First-principles data

Mn5NiRhPd in P4/mmm; r2SCAN; volume 14.2 Å³/atom
Al3B5C in P-62m; PBE; volume 8.7 Å³/atom
cubic titanous fluoride; PBE; volume 15.4 Å³/atom; vs measured: TiF3 (R-3c): volume = 14.53 Å³/atom (diffraction)
Sn5O6 in P2_1/c; r2SCAN+rVV10; volume 17.2 Å³/atom
NaCrVF6 in P312; r2SCAN+U; volume 11.9 Å³/atom
CsCl-type lithium auride; PBE; volume 15.3 Å³/atom
GdOsIr in Imma; r2SCAN; volume 18.1 Å³/atom
PtAu7In2 in Amm2, no spin; r2SCAN; volume 17.9 Å³/atom
HfNbNi6 in P-6m2; r2SCAN; volume 12.3 Å³/atom
Ag3BiS2Cl2 in R-3m; r2SCAN+rVV10; volume 21.3 Å³/atom
Th2OSe3 in P-3m1; r2SCAN+rVV10; volume 28.1 Å³/atom
Y3SbSe6 in C2/m; r2SCAN+rVV10; volume 29.0 Å³/atom
α-ZnP2O6 in C2/c; r2SCAN; volume 11.4 Å³/atom; vs measured: volume = 11.31 Å³/atom (diffraction)
Ru3Sn4As3 in Im-3m; r2SCAN; volume 19.0 Å³/atom
LaBC2N2 in C2/m; r2SCAN; volume 15.0 Å³/atom
GdSc2B6 in P6/mmm; r2SCAN; volume 10.8 Å³/atom
ZnBe5O6 in Pmn21; r2SCAN; volume 7.5 Å³/atom
NaCl-type neptunium monoantimonide; PBE; volume 30.6 Å³/atom; vs measured: volume = 30.58 Å³/atom (diffraction)
K3BiSe3 in R3m; PBE; volume 40.1 Å³/atom; vs measured: K3BiSe3 (P213): volume = 32.79 Å³/atom (100 K, diffraction)
lithium hexafluorostannate in Immm; PBE; volume 16.8 Å³/atom
Tl2Mn3Se4 in Cm; r2SCAN+rVV10; volume 25.2 Å³/atom
BaHgSe2 in Pmc2_1; r2SCAN; volume 32.3 Å³/atom; vs measured: volume = 30.76 Å³/atom (153 K, diffraction)
Tl2YAgTe3 in P2_1/m; r2SCAN+rVV10; volume 31.7 Å³/atom
Ba2OsO6 in Fm-3m; PBE; volume 15.8 Å³/atom
Li2ZnSiS4 in I-4; r2SCAN+rVV10; volume 19.1 Å³/atom
NaNiRuO4 in P2/c; r2SCAN+U; volume 12.1 Å³/atom
Lu2CoIrO6 in P2_1/c; r2SCAN+U; volume 11.1 Å³/atom
KNa2Au3Te3 in R-3c; r2SCAN; volume 30.1 Å³/atom
pyrophanite (manganese metatitanate) in R-3; r2SCAN+U; volume 10.9 Å³/atom; vs measured: volume = 10.89 Å³/atom (diffraction)
KNbV2O8 in P-3m1; r2SCAN+rVV10; volume 15.8 Å³/atom
Na6LiSe3F in P6_3mc; r2SCAN; volume 21.7 Å³/atom
Mg7Fe4O8(OH)10 in P-3m1; r2SCAN+rVV10; volume 9.0 Å³/atom